Computed values

G₀W₀@r²SCAN run on defect chalcopyrite HgIn2Te4 (space group #82), on the r2SCAN+rVV10 structure finished: calculated lowest direct bandgap = 1.48 eV [expt.: band gap = 0.86 eV (defect chalcopyrite, 298 K, structure assignment uncertain)]
rev-vdW-DF2 run on Er3Al5O12 (space group Ia-3d) finished: lattice parameter a = 11.986 Å [expt.: a = 11.98 Å (garnet)]
revPBE run on C15 HfCo2 finished: volume per atom = 14 Å^3/atom [expt.: volume = 13.68 Å³/atom (diffraction)]
PBE run on Ba4B11O20F (space group Cmc21) finished: formation energy from the elements = -2.7 eV per atom
HSEsol run on K3NaSn3Se8 (space group P4/nbm) finished: calculated energy gap = 2.4 eV [expt.: K3NaSn3Se8 (tetragonal): band gap = 2.2 eV]
HSE06, corrected for spin-orbit coupling run on calomel (HgCl) finished: formation energy from the elements = -0.7 eV per atom [expt.: formation enthalpy = -264.9 kJ/mol for Hg2Cl2 (calomel, 298.15 K)]
r²SCAN with spin-orbit coupling run on KBaB5O9 (space group #14), on the r2SCAN structure finished: calculated energy gap = 5.6 eV
HLE17 run on rhombohedral CsGeBr3 (space group #160), on the r2SCAN+rVV10 structure finished: calculated lowest direct bandgap = 1.81 eV
RPBE run on inverse spinel NiFe2O4 (space group Imma) finished: formation energy from the elements = -1.0 eV per atom [expt.: NiFe2O4 (Fd-3m): formation enthalpy = -1084 kJ/mol (298 K)]
G₀W₀@HSE06 run on TlCl (space group Pm-3m), on the r2SCAN+rVV10 structure finished: calculated energy gap = 3.8 eV [expt.: band gap = 3.2 eV (cubic)]
RPBE run on full-Heusler Ni2NbGa finished: volume per atom = 14 Å^3/atom
r²SCANh run on KTaO3 (space group Pm-3m) finished: Debye temperature = 630 K [expt.: Debye temperature = 594 K (cubic perovskite, from elastic constants, low-temperature limit)]
optB86b-vdW run on Sn4As3 (space group #166) finished: formation energy from the elements = -0.1 eV per atom
revPBE run on Mg3Cd (space group #194) finished: lattice parameter a = 6.405 Å, c-axis length = 5.090 Å [expt.: a = 6.31, c = 5.08 Å (D0_19)]
BLYP run on Cs3Nb2AsSe11 (space group Cc) finished: volume per atom = 39 Å^3/atom [expt.: volume = 31.08 Å³/atom (diffraction)]
vdW-DF2 run on PbB4O7 (space group #31) finished: lattice parameter a = 11.066 Å, b = 4.551 Å, c-axis length = 4.346 Å [expt.: a = 10.86, b = 4.463, c = 4.251 Å (293 K, diffraction, on the paper's own axes)]
r²SCAN, corrected for spin-orbit coupling run on A15 Cr3Ir finished: formation energy from the elements = 0.0 eV per atom
PBE+D3 run on tetragonal Na3SbS4 (space group P-421c) finished: formation energy from the elements = -0.8 eV per atom
BEEF-vdW, with its ensemble's spread run on YRh2 (space group #227) finished: formation energy from the elements = -0.7 eV per atom [expt.: formation enthalpy = -196 kJ/mol (by direct-synthesis calorimetry)]
BLYP run on Pb5Ge3O11 (space group #143) finished: bulk modulus = 26 GPa [expt.: bulk modulus = 39.51 GPa (trigonal, single crystal, 298 K, Hill average of single-crystal constants, adiabatic, ultrasonic pulse)]
RPBE run on SmBiW2O9 (space group #62) finished: volume per atom = 15 Å^3/atom [expt.: volume = 14.09 Å³/atom (293 K, diffraction)]
HISS run on EuSe2 (space group #140), on the r2SCAN+rVV10 structure finished: calculated energy gap = 1.0 eV
HSE06+D3 run on LiH (space group #225) finished: high-frequency dielectric constant = 4.13 [expt.: electronic permittivity = 3.6 (low temperature)]
r²SCAN+rVV10, corrected for spin-orbit coupling run on monoclinic perovskite BiMnO3 (space group #15) finished: formation energy from the elements = -1.7 eV per atom
BEEF-vdW run on alpha-GaAsO4 finished: modulus of elasticity in shear (isotropic) = 24.6 GPa, tensile modulus (isotropic) = 60.7 GPa, Poisson's ratio (polycrystalline average) = 0.234, elastic constant C11 = 59.2 GPa, elastic constant C12 = 20.7 GPa, elastic constant C13 = 25.3 GPa [expt.: C11 = 59.32 GPa (single crystal, Brillouin spectroscopy), C12 = 21.1 GPa (single crystal, Brillouin spectroscopy)]
r²SCAN+rVV10 run on YInO3 (space group P63cm) finished: atomization energy per atom = 6.02 eV per atom
PBE run on CaAlSiN3 (space group #9) finished: formation energy from the elements = -1.3 eV per atom
r²SCAN+rVV10, corrected for spin-orbit coupling run on BiCuOSe (space group P4/nmm) finished: calculated lowest direct bandgap = 0.27 eV
SCAN run on B2 ScIr (space group #221) finished: formation energy from the elements = -1.2 eV per atom [expt.: formation enthalpy = -180 kJ/mol, or -0.93 eV per atom (give or take 0.031, by direct synthesis calorimetry)]
optB86b-vdW run on TaCl3 (space group C2/m) finished: formation energy from the elements = -1.4 eV per atom [expt.: TaCl3 (phase not stated): formation enthalpy = -540 kJ/mol]
r2SCAN run on Cu2CdSiS4 (space group #31) finished: atomization energy per atom = 3.81 eV per atom
PBEsol run on 1:2 ordered perovskite Ba3MgTa2O9 finished: volume per atom = 14 Å^3/atom [expt.: volume = 13.65 Å³/atom (diffraction)]